Task: estimate the PBEsol result for half-Heusler NbCoSb (F-43m).
Answer: lattice parameter a 5.899 Å
Experiment gives it a = 5.897 Å (half-Heusler, JCPDS reference card, X-ray diffraction).

Task: estimate the r²SCAN+rVV10 result for the zirconium titanium nickel silicide Zr$_{2}$TiNiSi$_{4}$ (Pm, monoclinic).
Answer: electronic DOS in a window of about ±0.4 eV centered on the Fermi energy 0.476 states/eV per atom

Task: estimate the r2SCAN result for the (100) facet of gallium aluminum phosphide GaAl$_{2}$P$_{3}$ (I-4m2, tetragonal) (film thickness 3.9 Å).
Answer: electron affinity 3.64 eV

Task: estimate the PBEsol result for a neutral O vacancy in AuCuO (Cmme) (24-atom cell, from the pure elements) (remark: doubtful).
Answer: formation energy E$_{f}$ 0.84 eV

Task: estimate the PBEsol result for a Fe atom occupying a Cr lattice site in L21 CrCo$_{2}$Al (1 of 8 replaced).
Answer: lattice parameter a 5.635 Å, average distance from the impurity site to the 8 nearest atoms 2.442 Å and relative change in volume per atom -0.073 %

Task: estimate the LDA result for the (11-20) facet of tantalum phosphide TaP (P-6m2, hexagonal) (film thickness 6.6 Å).
Answer: work function 4.49 eV

Q: What does HSE06@PBE give for a sheet of α-HgI2 (P42/nmc) (5 layers)?
A: The calculated VBM–CBM gap is 2.18 eV.
When bulk HgI2 (tetragonal, P42/nmc) is measured, the band gap is 2.13 eV (298 K).

Task: estimate the PBE result for the (10-10) facet of ReRu intermetallic (P-3m1, trigonal) (film thickness 4.8 Å).
Answer: work function 4.76 eV

Task: estimate the r2SCAN result for a neutral Zn vacancy (site 1 of 2) in 4H-ZnS (P6$_{3}$mc, hexagonal) (32-atom supercell, Zn-rich conditions) (remark: doubtful: it includes the strain energy of another functional's geometry).
Answer: formation energy E$_{f}$ 4.61 eV

Task: estimate the r²SCAN+rVV10 result for the (100) facet of SrIn$_{2}$Al$_{2}$ intermetallic (Imm2, orthorhombic) (film thickness 7.1 Å).
Answer: electronic DOS in a window of about ±0.2 eV centered on the Fermi energy 0.547 states/eV per atom

Task: estimate the PET-MAD-S 1.6 (machine-learned potential) result for the (010) facet of molybdenum phosphide MoP$_{2}$ (Cmc2$_{1}$, orthorhombic) (film thickness 5.6 Å).
Answer: surface formation energy 1.30 J/m^2

Task: estimate the PBE result for AgBeP (P4/nmm).
Answer: V/N 14.7 Å³ per atom

Task: estimate the PET-MAD-S 1.6 (machine-learned potential) result for In$_{3}$PAsSb (Cm, monoclinic).
Answer: formation energy -0.30 eV per atom

Q: What does r2SCAN give for the strontium gold silicide SrAuSi$_{3}$ (I4mm, tetragonal)?
A: The lattice parameter a is 4.427 Å and the lattice constant c is 9.910 Å.
In the lab, it shows a = 4.409, c = 9.947 Å.

Q: What does PBEsol give for NiPtPdAu (Cm) (remark: doubtful: it includes the strain energy of another functional's geometry)?
A: The energy of mixing ΔE$_{mix}$ (reference states: Pt$_{2}$PdAu and Ni$_{2}$PdAu, both in space group Pmm2) is -18.97 meV/atom.

Q: What does HSE06 give for a neutral Al-on-P antisite (site 2 of 2) in Al8P4Sb3As (R3m) (32-atom cell)?
A: The calculated largest eigenvalue gap in the neighborhood of the Fermi level is 0.718 eV, the calculated HOMO-LUMO gap is 0.000 eV and the highest spin moment of any atom is 0.000 μ_B.

Q: What does PBE give for Pt2CuAl6 (I4/mmm)?
A: The formation energy is -0.66 eV per atom.

Task: estimate the PET-OMat-S+D3(BJ) (machine-learned potential) result for a sheet of LaOBiS2 (P4/nmm) (1 layer).
Answer: cleavage energy E$_{cl}$ 0.65 J/m^2

Task: estimate the PBEsol result for the (11-20) facet of SnSiC$_{2}$ (P3m1, trigonal) (film thickness 8.4 Å).
Answer: electron affinity 4.50 eV

Q: What does PBE give for a Ca atom occupying a Ba lattice site in barium copper ruthenium arsenide BaCuRuAs$_{2}$ (I-4m2, tetragonal) (1 of 5 replaced)?
A: The lattice parameter a is 4.128 Å, the lattice constant c is 12.47 Å, the average distance from the impurity site to the 8 nearest atoms is 3.408 Å and the relative change in volume per atom is -2.309 %.

Task: estimate the r2SCAN result for the (101) surface of MgTaNbO6 (P-421m) (8.4 Å film).
Answer: ionization energy 8.10 eV

Q: What does PBEsol give for CaCu5-type LaNi$_{5}$ (P6/mmm, hexagonal)?
A: The magnetic moment is 0.22 μB per atom.

Q: What does HSE06@PBE give for MgBe2B2O6 (Pnnm)?
A: The calculated VBM–CBM gap is 8.14 eV.

Q: What does PBEsol give for Cd2SiGeAs4 (I-4)?
A: The transverse sound velocity v$_{t}$ of the polycrystalline aggregate is 2.392 km s⁻¹ and the Debye characteristic temperature from elastic data is 274.4 K.

Q: What does PBE+D3(BJ) give for phenacite-type Ge$_{3}$N$_{4}$?
A: The V/N is 12.6 Å³ per atom.

Q: What does LDA give for the (11-20) surface of GaAlN2 (P3m1) (7.9 Å film)?
A: The electron affinity is 3.84 eV.

Task: estimate the revPBE+D3(BJ) result for InGaAlSbAs$_{2}$ (C2, monoclinic) (remark: doubtful: it includes the strain energy of another functional's geometry).
Answer: formation energy -0.15 eV per atom

Q: What does LDA give for the (110) facet of V$_{2}$CN (P4/mmm, tetragonal) (film thickness 10.3 Å)?
A: The surface formation energy is 1.60 J/m^2.

Task: estimate the PBEsol result for the (11-20) facet of GaAlNAs (P3m1, trigonal) (film thickness 5.3 Å).
Answer: surface formation energy 0.45 J/m^2

Q: What does HSE06@PBE give for neutral Se on the S site (site 2 of 2) in Zn$_{3}$S$_{2}$Se (P2$_{1}$, monoclinic) (simulation box of 24 atoms)?
A: The calculated largest eigenvalue gap in the neighborhood of the Fermi level is 2.883 eV and the calculated HOMO-LUMO gap is 2.883 eV.

Q: What does PET-OMAD-S (machine-learned potential) give for the bismuth zinc sulfide Bi$_{2}$ZnS$_{4}$ (I-42d, tetragonal)?
A: The C44 is 18.57 GPa, the frequency of the highest optical mode at Γ in the computed cell is 307.2 cm⁻¹, the Voigt-Reuss-Hill Poisson ratio ν$_{VRH}$ is 0.339, the v$_{L}$ (polycrystal) is 3.834 km s⁻¹, the transverse sound velocity v$_{t}$ of the polycrystalline aggregate is 1.891 km s⁻¹ and the Debye characteristic temperature from elastic data is 215.2 K.

Q: What does rev-vdW-DF2 give for a two-dimensional crystal of lead titanium chloride PbTiCl$_{6}$ (R3, rhombohedral) (1 monolayer) (remark: doubtful)?
A: The ionization energy is 7.74 eV.